Computed values

monoclinic HZO [P21/m, #11]; MVS; calculated band gap 5.17 eV
trigonal CsLiTeCl6 [P312, #149], pressure: 6 GPa; r2SCAN meta-GGA (remark: without LO-TO splitting); top optical phonon 359 cm-1
ZrTaGa4Al6 [I-42m]; optB88-vdW; density of states within about 0.4 eV of the Fermi level 0.395 states/eV per atom; highest zone-centre vibration of the computed cell 320.1 cm⁻¹
tetragonal ruthenium tetroxide [I-42m, #121], pressure: 1.5 GPa; DFT-LDA (remark: without LO-TO splitting); top optical phonon 969 cm-1
monoclinic La4Ir4NiPd [C2/m, #12]; DFT (PBEsol); density of states within about 0.4 eV of the Fermi level 0.633 states/eV per atom; shear modulus (Hill average) 26.89 GPa; Young's modulus (Hill average) 75.34 GPa; highest zone-centre vibration of the computed cell 254.6 cm⁻¹; energy of mixing from La2Ir2Ni and La2Ir2Pd in the Immm structure -1.246 meV/atom; Poisson's ratio (Hill average) 0.401
cubic RuPt7 [Fm-3m, #225]; revTPSS; calculated band gap 0.00 eV
tetragonal LiSr2NSe [P4/mmm, #123], constrained to the LiSr2NTe lattice; HSE06 hybrid DFT; calculated smallest direct gap 1.192 eV
tetragonal TiPdIrAu [I-4m2, #119]; r2SCAN meta-GGA; volume 15.3 Å³/atom
cubic RuPd3 [Pm-3m, #221]; DFT (PBEsol); phonon-limited resistivity at 300 K 7.7 μΩ cm
orthorhombic WAu5 [Cmmm, #65]; HSE06 hybrid DFT; volume 17.2 Å³/atom
tetragonal BaAg2SiSe4 [I-42m, #121], +1.5% equibiaxial strain in (001), other strain components zero; HSE06 hybrid DFT; calculated band gap 1.15 eV; vs lab value: unstrained BaAg2SiSe4 (tetragonal, I-42m): band gap = 1.83 eV
tetragonal TaVPd2Si4 [P4/mmm, #123]; r2SCAN meta-GGA (remark: without LO-TO splitting); top optical phonon 350 cm-1
Sr2Sn [Fm-3m]; r2SCAN meta-GGA; elastic constant C44 14.75 GPa; Poisson's ratio (Hill average) 0.233; longitudinal speed of sound in a polycrystal 3.646 km/s; transverse speed of sound in a polycrystal 2.152 km/s; elastic Debye temperature 202.8 K
orthorhombic CaAuLi [Imm2, #44]; OFR2; calculated band gap 0.00 eV; vs lab value: CaAuLi (Pnma): band gap = 0 eV (metallic, no gap)
orthorhombic BaCaZnTe3 [Cmcm, #63]; PET-OMAD-S (machine-learned potential); volume 32.0 Å³/atom
hexagonal SnGeN2 [P63/mmc, #194]; HSE06 hybrid DFT; energy of formation 0.53 eV/atom